| Crystal | Space group | System | measured | Theory | Result |
|---|---|---|---|---|---|
| monoclinic TcAlSi | C2/m, No. 12 | - | - | r²SCAN+rVV10, averaged at 300 K | avg. mh* 0.53 m_e |
| tetragonal Mg₂Pt | I4/mcm, No. 140 | - | formation enthalpy -195.6 kJ/mol (powder, 298 K, solution calorimetry in tin) | r²SCAN+rVV10 | formation energy from the elements -0.70 eV atom⁻¹ |
| rhombohedral Li₂Si₄O₉ | R-3, No. 148 | - | - | r²SCAN+rVV10 | net magnetic moment μ 0.00 μ_B/atom |
| orthorhombic Ca₃Au₂Zn₄Ga₅ | Immm, No. 71 | - | - | r2SCAN | average volume per atom 18.8 A^3/atom |
| CsLuO2 | R-3m | carriers: electrons | - | a model fitted to full electron-phonon transport (PBEsol, on bands fitted to HSE06's) | maximum n-type power factor (direction-averaged, from a model fitted to full matrix elements) 14 μW/(cm K²) |
| cubic TlCdF₃ | Pm-3m, No. 221 | - | - | DD-r²SCANH with spin-orbit coupling | calculated band gap 6.87 eV |
| hexagonal SrClF | P-62m, No. 189 | - | - | r2SCAN | net magnetic moment μ 0.00 μ_B/atom |
| InGa3AsP3 | Pmm2 | - | - | r2SCAN | effective mass of electrons 0.13 m_e |
| NaSrNi2N2 | P4/mmm | - | - | r2SCAN | average volume per atom 16.2 A^3/atom |
| LuBi2O4Br | P4/mmm | - | - | r²SCAN+rVV10 | formation energy from the elements -2.21 eV atom⁻¹ |
| orthorhombic Na₈PdBi₇Sb₂ | Cmmm, No. 65 | - | - | r²SCAN+rVV10 | average volume per atom 26.5 A^3/atom |
| trigonal K₂Pb₇ | P-3m1, No. 164 | - | - | r2SCAN | formation energy from the elements -0.18 eV atom⁻¹ |
| orthorhombic NaLi₃Ge₂ | Pnma, No. 62 | - | - | r2SCAN | formation energy from the elements -0.35 eV atom⁻¹ |
| KGaS2 | C2/c | - | - | HSE06 | calculated Eg (direct) 4.24 eV |
| beta-Ni3Sb | Fm-3m | - | - | r2SCAN | net magnetic moment μ 0.00 μ_B/atom |
| monoclinic YAgS₂ | P2₁/c, No. 14 | - | - | r2SCAN | static dielectric constant 17.6 |
| SrNd3ON3 | P4/mmm | temperature: 600, doping: 20 | - | a relaxation time of 10 fs in r²SCAN with spin-orbit coupling | doping-optimized n-type power factor at 600 K for a 10 fs scattering time 9.7 μW/(cm K²); p-type power factor maximised over carrier concentration at 600 K for a 10 fs scattering time 64.1 μW/(cm K²) |
| tetragonal LiMg₂Ag | P4/mmm, No. 123 | - | - | r2SCAN | theoretical density 3.60 g/cm^3; decomposition energy ΔEd (compound minus competing phases) 47 meV per atom; cohesive energy Ec 2.11 eV atom⁻¹; electronic DOS g(EF) 0.31 per eV per atom |
| NbSeF3 | R3m | - | - | r²SCAN+D4 | formation energy from the elements -2.44 eV atom⁻¹ |
| rhombohedral NaSnP | R3m, No. 160 | - | - | HSE06+D3 | net magnetic moment μ 0.00 μ_B/atom |
| monoclinic CsPd₂Sb₂ | C2/m, No. 12 | - | - | r2SCAN | ρ(300 K) for 8 nm × 8 nm wire from r2SCAN 46.3 micro-ohm cm |
| TlGaAs2 | Pmn21 | - | - | r²SCAN+rVV10 | net magnetic moment μ 0.00 μ_B/atom |
| monoclinic Na₄CaIn₂ | C2/m, No. 12 | - | - | r2SCAN | average volume per atom 29.3 A^3/atom |
| 2H-MoSeS | P6₃mc, No. 186 | temperature: 300, bands: hse06, carriers: holes, doping: 19 | - | strained cells' levels (r²SCAN, without spin-orbit coupling) | DP constant for holes 3.8 eV |